crystal & space group & system & observed & method & elastic shear modulus [GPa] & modulus of elasticity [GPa] \\
\hline
Ta3N & I4/mmm & - & - & DFT (r2SCAN) & 97 & 260 \\
HfTi3N4 & Cmmm & - & - & DFT (r2SCAN) & 190 & 467 \\
Hf6Al2O & Fm-3m & - & - & DFT (r2SCAN) & 66 & 170 \\
Ti2SiC & R-3m & - & - & DFT (r2SCAN) & 89 & 227 \\
Hg5Al2Te8 & I-4m2 & - & - & r²SCAN+rVV10 & 15 & 38 \\
Rb2CaHf3O8 & R-3m & - & - & DFT (r2SCAN) & 36 & 92 \\
Nb3N2 & R-3c & - & - & r²SCAN+rVV10 & 133 & 345 \\
A15 trichromium silicide & - & without spin polarization & Cr3Si (Pm-3n): shear modulus 137 GPa, Young's modulus 351 GPa & DFT (r2SCAN) & 170 & 422 \\
Fe2Co6H & Fm-3m & - & - & DFT (r2SCAN) & 78 & 206 \\
FeCo3Si8 & Pm-3m & - & - & DFT (r2SCAN) & 69 & 185 \\
MgInIO6 & P321 & - & - & r²SCAN+rVV10 & 72 & 186 \\
Be2GeO4 & I-42d & - & - & DFT-PBEsol & 98 & 247 \\
B2 nickel monoaluminide & Pm-3m & - & shear modulus 76 GPa, Young's modulus 188 GPa & DFT (r2SCAN) & 84 & 218 \\
ordered Mg0.5Zn0.5Te0.125S0.875 & F-43m & - & - & DFT (r2SCAN) & 25 & 67 \\
Cr5B6 & Cmmm & - & - & DFT (r2SCAN) & 228 & 539 \\
Mg3Al2SnTe8 & P-4 & - & - & r²SCAN+rVV10 & 15 & 38 \\
Be3ZnGe4As8 & P-4 & - & - & DFT (r2SCAN) & 54 & 131 \\
PbY2TiTa2O12 & P-1 & - & - & DFT (r2SCAN) & 71 & 185 \\
MoB-type tungsten monoboride & - & - & WB (β, orthorhombic Bf CrB-type, Cmcm): Young's modulus 608 GPa & DFT (r2SCAN) & 221 & 551 \\
Zn2InSbO6 & R3 & - & - & DFT (r2SCAN) & 74 & 195 \\
Ba4PbTi3O12 & Pm & - & - & DFT-PBEsol & 75 & 187 \\
Sc3SnN & Pm-3m & - & - & DFT (r2SCAN) & 83 & 201 \\
GeSi2O6 & C2 & - & - & DFT (r2SCAN) & 38 & 88 \\
AuCu3-type YIn3 & Pm-3m & - & - & DFT (r2SCAN) & 28 & 72 \\